Calculated properties

GaIn$_2$YN$_4$ in Cm, (010) slab, 3.6 Å thick; r²SCAN; CBM depth below vacuum: 2.50 eV
Ba2TeSe in P4/mmm; GGA-PBEsol; ρ$_{calc}$: 5.138 g cm⁻³; mean NN distance: 3.387 Å; mean separation ⟨d⟩ between tellurium and its 6 closest neighbors: 3.388 Å; mean separation ⟨d⟩ between selenium and its 6 closest neighbors: 3.388 Å
zinc-blende ScN, (110) slab, 5.1 Å thick; r²SCAN; specific surface energy: 1.75 J m⁻²
rock-salt ZrN in Fm-3m, (001) surface, 11.5 Å film; GGA-PBE; density of states within about 0.2 eV of the Fermi energy: 0.349 states/eV per atom
arsenopyrite-type FeSbS, (010) slab, 5.8 Å thick; GGA-PBE (remark: doubtful); CBM depth below vacuum: 4.66 eV
Al$_4$P$_3$As in Cm, neutral native As interstitial (As$_{i}$), 48-atom supercell, referenced to the pure elements; PET-MAD-S 1.6 (machine-learned potential); formation enthalpy: 3.69 eV
Rh$_4$CdZnO$_8$ in F$\bar{4}$3m; r²SCAN (remark: doubtful); formation energy: -1.11 eV atom⁻¹
TiNaAsCl in R3m, (11$\bar{2}$0) slab, 7.0 Å thick; LDA; E$_{vac}$ − E$_{VBM}$: 3.38 eV
Ge$_3$Si$_7$ in C2, P substituting for Ge (P$_{Ge}$) (site 1 of 2), 1 out of 9; r²SCAN; theoretical maximum bandgap in the neighbourhood of the Fermi energy: 0.808 eV; theoretical energy separation between the highest filled and lowest empty states: 0.000 eV [expt.: Si0.70Ge0.30 (alloy, amorphous): optical gap 1.5 eV (film, hydrogenated (a-Si1-xGex:H))]
TiC in P6$_3$/mmc; SevenNet-0 (machine-learned potential); volume: 12.3 A^3/atom [expt.: TiC (Fm-3m): volume 10.13 Å³/atom (diffraction)]
Si3Ge in P-4m2; LDA; highest zone-center phonon frequency of the computed cell: 497.4 cm⁻¹; mixing enthalpy (reference states: Ge and Si, both in space group Fd$\bar{3}$m): 9.929 meV per atom
In₂GaAlO₆ in R3, neutral Ga on the In site (Ga_In) (site 1 of 2), 40 atoms per supercell, pure elements as reference; AM05 (remark: doubtful: it includes the strain energy of another functional's geometry); formation enthalpy: -0.43 eV